{"formula": "β-dimagnesium silicide", "xc": "PET-OMat-S (machine-learned potential)", "average volume per atom [A^3/atom]": 22, "experiment": "volume = 21.22 Å³/atom (diffraction)"}
{"formula": "Zr2Ir6B", "sg": "Fm-3m, #225", "xc": "PBEsol", "average volume per atom [A^3/atom]": 14}
{"formula": "W2S3Se", "sg": "R3m", "xc": "PET-MAD-S 1.6+D3(BJ) (machine-learned potential)", "average volume per atom [A^3/atom]": 18}
{"formula": "Sc4ZrCu5", "sg": "P4/mmm", "xc": "MACE-MPA-0 (machine-learned potential)", "average volume per atom [A^3/atom]": 17}
{"formula": "Hf6NO", "sg": "R-3, #148", "xc": "r2SCAN", "average volume per atom [A^3/atom]": 17}
{"formula": "BiLaO3", "sg": "R3c, #161", "xc": "MACE-MPA-0 (machine-learned potential)", "average volume per atom [A^3/atom]": 18}
{"formula": "Mg2InCuAl3Ge2", "sg": "Amm2, #38", "xc": "HSE06", "average volume per atom [A^3/atom]": 18}
{"formula": "In3GaN2As2", "sg": "Cm, #8", "xc": "PBEsol", "average volume per atom [A^3/atom]": 20}
{"formula": "Sr2CuO2Br", "sg": "R-3m", "xc": "HSE06", "average volume per atom [A^3/atom]": 22, "experiment": "volume = 22.21 Å³/atom (diffraction)"}
{"formula": "ordered In0.5Ga0.5S", "sg": "Cm, #8", "xc": "rev-vdW-DF2", "remark": "doubtful: it relaxed to a cell whose proportions differ from the given one's by over 8%", "average volume per atom [A^3/atom]": 22}
{"formula": "ScPtO4", "sg": "P-1, #2", "xc": "SevenNet-l3i5 (machine-learned potential)", "average volume per atom [A^3/atom]": 13}
{"formula": "LaCoPb2Si", "sg": "Fmm2, #42", "xc": "PBEsol", "average volume per atom [A^3/atom]": 22}
{"formula": "MoRu4Co", "sg": "P-6m2, #187", "xc": "PET-OMat-S (machine-learned potential)", "average volume per atom [A^3/atom]": 14}
{"formula": "Ru3CoAl4", "sg": "Fmmm", "xc": "PBEsol", "average volume per atom [A^3/atom]": 13}
{"formula": "BaSrAl4S8", "sg": "C222, #21", "xc": "OFR2", "average volume per atom [A^3/atom]": 24}
{"formula": "V3W5", "sg": "P4/mmm", "xc": "MACE-MPA-0 (machine-learned potential)", "average volume per atom [A^3/atom]": 15}